Simulation summary

1. tetragonal CdZn2S3 (100) (I-4m2), thickness t = 7.9 Å: HSE06@PBE computed direct gap E_g,dir 2.966 eV
2. rhombohedral Al2PSb (11-20) (R3m), thickness t = 8.3 Å: PBE0@PBE computed direct gap E_g,dir 2.563 eV
3. orthorhombic GeSnO4 (010) (Cmmm), thickness t = 10.0 Å: HSE06@PBE computed direct gap E_g,dir 2.321 eV
4. alpha-PbF2 (001), thickness t = 15.3 Å: HSE06@PBE computed direct gap E_g,dir 5.862 eV; vs lab value: bulk PbF2 (CaF2 type, Fm-3m): band gap = 5.0 eV (approximate)
5. orthorhombic CsYHgSe3 (Cmcm): HSE06@PBE computed direct gap E_g,dir 2.297 eV; vs lab value: band gap = 2.54 eV (single crystal, (001) face, single-crystal optical absorption)
6. InAlN2 (I-42d), (110) surface, 5.0 Å film: HSE06@PBE computed direct gap E_g,dir 1.837 eV; vs lab value: Al0.5In0.5N (alloy, wurtzite, P63mc): optical gap = 2.56 eV (film, sputtered on sapphire, degenerate n-type 10^20-10^21 cm-3, Burstein-Moss shifted)
7. α-LiGaO2 (11-20), thickness t = 7.3 Å: HSE06@PBE computed direct gap E_g,dir 4.130 eV; vs lab value: bulk LiGaO2 (orthorhombic, Pna21): band gap = 5.6 eV
8. diamond-cubic Ge (Fd-3m), (001) surface, 5.7 Å film, hydrogen-capped: r2SCAN+rVV10 computed direct gap E_g,dir 2.252 eV
9. HfO2 (Pca21), (010) surface, 15.0 Å film: DFT-PBEsol computed direct gap E_g,dir 3.728 eV; vs lab value: bulk HfO2 (phase not stated): smallest direct gap = 5.9 eV
10. SrS, (001) film, about 9 Å thick, with Ca for the outermost Sr: DFT-PBEsol computed direct gap E_g,dir 2.421 eV
11. hexagonal CaLiAs (10-10) (P-62m), thickness t = 6.2 Å: DFT (r2SCAN) computed direct gap E_g,dir 0.854 eV
12. tetragonal KAlTe2 (101) (I4/mcm), thickness t = 5.3 Å: PBE+D3 computed direct gap E_g,dir 2.394 eV
13. alpha-V2O5 (Pmmn), sheet, 2 layers: LDA+U computed direct gap E_g,dir 2.487 eV; vs lab value: bulk V2O5 (Pmmn): smallest direct gap = 2.3 eV (powder, diffuse reflectance)
14. CuInTe2 (P3m1), (11-20) surface, 6.6 Å film: hybrid DFT (HSE06) computed direct gap E_g,dir 1.115 eV; vs lab value: bulk CuInTe2 (chalcopyrite, I-42d): band gap = 0.95 eV (298 K)
15. tetragonal YOCl (101) (P4/nmm), thickness t = 6.6 Å: SCAN computed direct gap E_g,dir 5.042 eV
16. monoclinic GaAlAs2 (100) (C2), thickness t = 14.2 Å: PBE0@PBE computed direct gap E_g,dir 2.136 eV
17. orthorhombic SnSiO4 (110) (C222_1), thickness t = 15.4 Å: hybrid DFT (HSE06) computed direct gap E_g,dir 4.626 eV
18. rock salt PbSe (001), thickness t = 9.4 Å: DFT (LDA) computed direct gap E_g,dir 0.614 eV; vs lab value: bulk PbSe (rocksalt, Fm-3m): smallest direct gap = 0.29 eV (300 K)
19. monoclinic GeSiN2O (010) (Cm), thickness t = 9.0 Å: DFT-PBEsol computed direct gap E_g,dir 1.811 eV
20. tetragonal Pb4TeSSe2 (P4mm): DFT-PBEsol computed direct gap E_g,dir 0.450 eV
21. Mg2CdZn2Te5 (Imm2): DFT-PBEsol computed direct gap E_g,dir 1.366 eV
22. Cs2PtBr6, (110) film, about 8 Å thick (on the ordered crystal's own axes): TPSS computed direct gap E_g,dir 1.818 eV
23. cubic ZnO (F-43m): PBEsol+D3 computed direct gap E_g,dir 0.840 eV; vs lab value: band gap = 3.27 eV (zinc blende)
24. trigonal MgCdSSe (11-20) (P3m1), thickness t = 6.3 Å: DFT-PBEsol computed direct gap E_g,dir 2.407 eV